First-principles data

We ran DFT-HSE06 on tetragonal ClF5Sn2 (I4mm, tetragonal) and found that its theoretical Eg^dir is 4.740 eV and its directionally averaged hole effective mass (harmonic mean) is 0.895 m₀.
We ran WC on tetragonal Br5ClPtTl2 (I4mm, tetragonal) and found that its E_f is -0.9 eV per atom.
We ran DFT-r2SCAN on FeNi4 (I4/m) and found that its bulk modulus B is 210 GPa.
When rhombohedral SrCO3 (strontium carbonate) (R3m, rhombohedral) (-1.5% [0001] uniaxial strain) is calculated with PBE0-1/3, the volume is 13 Å³ per atom. As measured, unstrained SrCO3 (Pnma) has a volume of 12.84 Å³/atom (diffraction).
We ran PET-OMat-S (machine-learned potential) on monoclinic AgF2 (argentic fluoride) (P21/c, monoclinic) (+0.5% (001) biaxial strain) and found that its volume is 16 Å³ per atom. Experimentally, unstrained AgF2 (Pbca) has a volume of 13.59 Å³/atom (diffraction).
We ran mTASK on cubic CuHf2Pd (Fm-3m, cubic) and found that its DOS within ~0.2 eV of EF is 0.837 states/eV per atom and its average vF is 4.413 10⁵ m/s.
When monoclinic FLa2O4Tl (C2/m, monoclinic) is calculated with DFT-PBEsol, the bulk modulus B is 120 GPa.
When Cd3Sn3Se2Te4 (C2/m) (on the lattice of Pb3Sn3Se2Te4) is calculated with DFT-PBEsol, the DOS within ~0.4 eV of EF is 0.185 states/eV per atom.
We ran DFT-PBEsol on hexagonal Au5Se (P-62m, hexagonal) and found that its volume is 17 Å³ per atom.
When rhombohedral Al2As3Ga2Sb (R3m, rhombohedral) is calculated with DFT-PBEsol, the bulk modulus B is 65 GPa.
We ran r²SCAN+D3(BJ)-ATM on rhombohedral Ag3SSe3Ta (R3m, rhombohedral) and found that its E_f is -0.5 eV per atom.
We ran DFT-PBEsol on cubic IrMoTa2 (Fm-3m, cubic) (lattice parameters set to Ta2NbIr values) and found that its lowest ω_opt(Γ) (< 0 if imaginary) is 126.6 cm⁻¹.
We ran M06-SX on monoclinic GeLi2PbSSe3 (Cm, monoclinic) and found that its theoretical band gap is 2.8 eV.
We ran DFT (LDA) on hexagonal Al5NiY3 (P-62m, hexagonal) and found that its theoretical band gap is 0.0 eV.
We ran DFT-PBEsol on trigonal CN4Ti2 (P-3m1, trigonal) and found that its c13 is 134.8 GPa, its c33 is 382.3 GPa, its c44 is 12.82 GPa, its Poisson's ratio from the Hill-averaged bulk and shear moduli is 0.428, its isotropic aggregate VP is 7.679 km s⁻¹ and its S-wave velocity of the polycrystalline material is 2.726 km s⁻¹.
When cubic Cs2I6LiY (Fm-3m, cubic) is calculated with DSH, the theoretical Eg^dir is 5.318 eV.